AlTi₂ [I4/mcm]
functional: HSE06
volume: 16.9 Å^3/atom

GaV₃O₈ [Cm], uniaxial strain ε = -2.4% along [010]
functional: PBEsol
volume: 11.1 Å^3/atom

Ba2Ga2O5 [Imma]
functional: HSE06
volume: 14.4 Å^3/atom

Ag₂SrSiTe₄ [I222]
functional: r²SCAN
volume: 31.1 Å^3/atom

Sn₇Ge₃PbSi [P3m1]
functional: PBEsol
volume: 30.9 Å^3/atom

In₄N₂PSb [P3m1]
functional: LDA
volume: 21.3 Å^3/atom

Sr₆S₅Se [C2/m], ε_biax = +0.75% in the (001) plane
functional: MACE-MPA-0 (machine-learned potential)
volume: 28.7 Å^3/atom

CuSiO₃ [Pmma]
functional: rVV10
remark: not the ground state
volume: 11.8 Å^3/atom
experimental value: CuSiO3 (R-3): volume = 15.50 Å³/atom (diffraction)

F [Fmmm], at 2 GPa
functional: LDA
volume: 10.8 Å^3/atom

TiSe₂ [P6₃mc], ε_biax = +1.6% in the (0001) plane
functional: r2SCAN+D3(BJ)
volume: 22.7 Å^3/atom
experimental value: unstrained TiSe2 (P-3m1): volume = 21.60 Å³/atom (diffraction)

LiO [P4₂/mnm], uniaxial strain ε = -1.6% along [100]
functional: PBEsol
volume: 9.6 Å^3/atom
experimental value: unstrained LiO (P63/mmc): volume = 8.47 Å³/atom (diffraction)

P2Se [C2/m]
functional: LDA
remark: doubtful: it relaxed to a cell whose proportions differ from the given one's by over 8%
volume: 20.9 Å^3/atom

rock-salt BaSe
functional: GAM
volume: 38.6 Å^3/atom
experimental value: volume = 35.94 Å³/atom (diffraction)

MgHg2Zn3S6 [P3m1]
functional: HSE06
volume: 22.3 Å^3/atom

Al₂Sr₃As₃P [C2], uniaxial strain ε = +2.4% along [100]
functional: BEEF-vdW
volume: 27.5 Å^3/atom

BaPO3 [R3m]
functional: r²SCAN
volume: 25.2 Å^3/atom

CuPtBa₂ [R3m]
functional: PBEsol
volume: 34.8 Å^3/atom

GaAl2N3 [Cmc21]
functional: PBEsol
volume: 10.8 Å^3/atom

trirutile Bi₂MgO₆, uniaxial strain ε = +3% along [001]
functional: PBEsol
volume: 12.9 Å^3/atom

InCdAsS [R3m], uniaxial strain ε = -0.75% along [0001]
functional: PBEsol
volume: 26.4 Å^3/atom

rock-salt InSe
functional: OFR2
volume: 24.6 Å^3/atom

ordered Mg₀.₅Zn₀.₅O [P6̄m2], uniaxial strain ε = +1.6% along [11̄00]
functional: rigid-ion Morse (force field)
volume: 11.0 Å^3/atom

ordered PbSe₀.₈Te₀.₂ [R3̄m], ε_biax = +1% in the (0001) plane
functional: SevenNet-0 (machine-learned potential)
volume: 31.4 Å^3/atom

MgCd3SeTe2S [Pm]
functional: r2SCAN+rVV10
volume: 30.0 Å^3/atom